Simulation summary

KAlSe2 (space group I4/mcm); PBEsol; cell volume per atom 25.4 Å^3/atom
trigonal RbAgSnCl6 (space group P312, trigonal); rSCAN; cell volume per atom 31.8 Å^3/atom
MnFe2In3 (space group Cmmm); HSE06; calculated energy gap 0.00 eV
In3Al2GaP6 (space group C2/m); MS-B86bl; cell volume per atom 18.6 Å^3/atom
tetragonal AgSc2AsSe2 (space group I-4m2, tetragonal), +1% uniaxial strain along [100]; optB88-vdW; cell volume per atom 28.2 Å^3/atom
orthorhombic Zr5Al (space group Cmmm, orthorhombic), on the lattice of Zr5In; PBEsol (remark: without LO-TO splitting); highest optical phonon frequency at Γ 238 cm⁻¹
trigonal Na3H2F (space group P-3m1, trigonal); WC (remark: doubtful); hole effective mass mh* harmonically averaged over directions 2.152 m_e
rhombohedral Rb2InBiI6 (space group R-3, rhombohedral); PBEsol; cell length a 8.765 Å; c lattice constant 20.91 Å; theoretical density 4.497 g/cc; avg. NN distance rNN 3.213 Å; distance from rubidium to the closest atom in its first coordination shell 3.694 Å; longest center-to-vertex distance in the Rb coordination polyhedron 3.836 Å
tetragonal AgCu2InS4 (space group I-42m, tetragonal); PBEsol+D3(BJ); cell volume per atom 19.4 Å^3/atom
fergusonite LaNbO4 (space group C2/c); r²SCAN (remark: doubtful); calculated Eg (direct) 4.835 eV [experimental value: band gap = 4.35 eV (monoclinic fergusonite, powder, UV-vis diffuse reflectance)]
rhombohedral K2LiP (space group R3m, rhombohedral); PBEsol (remark: without LO-TO splitting); highest optical phonon frequency at Γ 297 cm⁻¹
hexagonal Ta2Ru3VN6 (space group P-6m2, hexagonal); optPBE-vdW; formation energy -0.09 eV/atom
rhombohedral ordered Mg0.25Zn0.75S0.5Te0.5 (space group R3m, rhombohedral); PBEsol; cell volume per atom 24.4 Å^3/atom
tetragonal Mg3SnTe4 (space group I-42m, tetragonal); r²SCAN; electron band mass 0.53 m_e
Pt3ZnO6 (space group Cmmm); r²SCAN; lowest zone-center optical phonon frequency (negative if imaginary) 99.94 cm⁻¹; κl,avg (300 K) 23.19 W/m-K; κl,avg (300 K, no isotope scattering) 23.62 W/m-K
orthorhombic CaIrCu (space group Imma, orthorhombic); LDA; D(E) averaged from about 0.2 eV below to about 0.2 eV above EF 0.794 states/eV per atom
tetragonal Ba2CuO2F2 (space group I4/mmm, tetragonal), +1.8% shear strain between [110] and [001]; PBEsol+DMFT; calculated energy gap 0.86 eV
trigonal SnZnS2 (space group P-3m1, trigonal); PET-MAD-S 1.6 (machine-learned potential); lowest zone-center optical phonon frequency (negative if imaginary) -107.1 cm⁻¹
cubic Zn6TiO8 (space group Fm-3m, cubic), -0.75% uniaxial strain along [111]; rigid-ion Morse (force field); total energy per atom referenced to zero strain 0.459 meV/atom; uniaxial normal stress (compression negative) -1.977 GPa
tetragonal IrAuSn4 (space group P4/mmm, tetragonal); HSE06; D(E) averaged from about 0.4 eV below to about 0.4 eV above EF 0.351 states/eV per atom
hexagonal HfCuSn (space group P63mc, hexagonal), +2% uniaxial strain along [1-100]; LDA; D(E) averaged from about 0.2 eV below to about 0.2 eV above EF 0.389 states/eV per atom
MgCdZn3Te5 (space group Imm2); PBEsol (remark: without LO-TO splitting); highest optical phonon frequency at Γ 288 cm⁻¹
body-centered cubic Mo, -0.8% biaxial strain in the (111) plane; PET-OMAD-S (machine-learned potential); cell volume per atom 15.2 Å^3/atom [experimental value: unstrained Mo (Im-3m): volume = 15.59 Å³/atom (diffraction)]
theta-Al2O3, +2% biaxial strain in the (001) plane; PBEsol; static dielectric constant 9.2 [experimental value: unstrained Al2O3 (phase not stated): static permittivity = 9 (293 K, at 60 Hz)]